Calculated properties

Co2MnNi4Pt (P-4m2, tetragonal) by DFT (PBEsol) -> total magnetic moment per atom 1.07 μ_B/atom
AgAl4Co4Cu3Ni4 (Immm, orthorhombic) by HSE03 -> total magnetic moment per atom 0.43 μ_B/atom
Fe2LaSi (R3m, rhombohedral) by r²SCAN+SOC -> total magnetic moment per atom 0.79 μ_B/atom
V2ZrCrN4 (Pmmm) by hybrid DFT (HSE06) -> total magnetic moment per atom 0.87 μ_B/atom
Ti2TaMn3 (P4/mmm), (110) surface, 8.4 Å film by DFT (PBEsol) -> total magnetic moment per atom 0.41 μ_B/atom
B2Mn2Zr (100) surface (I4/mmm, tetragonal), 11.8 Å thick film by DFT (r2SCAN) -> total magnetic moment per atom 0.84 μ_B/atom
Bi3Mn2, (0001) thin film, roughly 9 Å in thickness, outermost Mn sites occupied by Cr by HSE03 -> total magnetic moment per atom 1.51 μ_B/atom
ClCr2ISe2 (Pmm2, orthorhombic) by rVV10 -> total magnetic moment per atom 1.00 μ_B/atom
Fe3Ti2Zr (110) surface (P4/mmm, tetragonal), 6.3 Å thick film by DFT (PBEsol) -> total magnetic moment per atom 0.27 μ_B/atom
Co3V (0001) surface (R-3m, rhombohedral), 8.0 Å thick film by r²SCAN+rVV10 (remark: doubtful) -> total magnetic moment per atom 0.58 μ_B/atom
FeIrSi2Y (100) surface (I-4m2, tetragonal), 8.0 Å thick film by hybrid DFT (HSE06) -> total magnetic moment per atom 0.48 μ_B/atom
EuGe2Zn2 (I4/mmm, tetragonal) by BLYP+U+SOC -> total magnetic moment per atom 1.41 μ_B/atom; vs lab value: saturation moment per atom 1.32 μB (powder, in a saturating field, 2 K, magnetization at 5.5 T)